Calculations on K4CoP2 [R-3m, rhombohedral] with MACE-MPA-0 (machine-learned potential) yield a cell volume per atom of 33.6 Å³ per atom.

Calculations on Hf2N2O [I4/mmm, tetragonal] with HSE06 yield a cell volume per atom of 17.3 Å³ per atom.

With PET-OMat-S (machine-learned potential), we obtain for ScMnCo2C [P4/mmm, tetragonal] a cell volume per atom of 11.3 Å³ per atom.

Calculations on Ba3Nb2CrO9 [P-3m1, trigonal] with r2SCAN+rVV10 yield a cell volume per atom of 13.2 Å³ per atom.

Calculations on Fe5Sb4 [Imm2, orthorhombic] with r2SCAN yield a cell volume per atom of 17.4 Å³ per atom.

With HSE06, we obtain for Ag4Al3 [Cm, monoclinic] a cell volume per atom of 17.0 Å³ per atom.

With HSE06, we obtain for potassium bromide [R3m, rhombohedral] a cell volume per atom of 37.2 Å³ per atom. As measured, KBr (Fm-3m) has a volume of 35.94 Å³/atom (diffraction).

With r2SCAN, we obtain for Sn2SbSe4 [Fdd2] a cell volume per atom of 28.6 Å³ per atom.

Calculations on In2Ge [Fm-3m] with PET-OMAD-S (machine-learned potential) yield a cell volume per atom of 25.9 Å³ per atom.

With OFR2, we obtain for SmRh [Pm-3m] a cell volume per atom of 20.5 Å³ per atom. In the lab, it shows a volume of 20.82 Å³/atom (diffraction).

With r2SCAN+SOC, we obtain for RaWF6 [R-3m, rhombohedral] (remark: doubtful: it relaxed to a cell whose proportions differ from the given one's by over 8%) a cell volume per atom of 15.8 Å³ per atom.

Calculations on Au5BiS4 [P-1, triclinic] with PET-MAD-S 1.6 (machine-learned potential) yield a cell volume per atom of 23.8 Å³ per atom.

With r2SCAN+D3(BJ)-ATM, we obtain for Rh2ZnGe [P4/mmm, tetragonal] a cell volume per atom of 13.5 Å³ per atom.

With rev-vdW-DF2, we obtain for hafnium molybdate [C2/m, monoclinic] a cell volume per atom of 14.8 Å³ per atom.

With PBEsol, we obtain for Ca4GeTe5 [I4, tetragonal] a cell volume per atom of 30.4 Å³ per atom.

Calculations on SrCaSi [F-43m, cubic] with MACE-MPA-0 (machine-learned potential) yield a cell volume per atom of 32.5 Å³ per atom. Experimentally, SrCaSi (Pnma) has a volume of 30.63 Å³/atom (diffraction).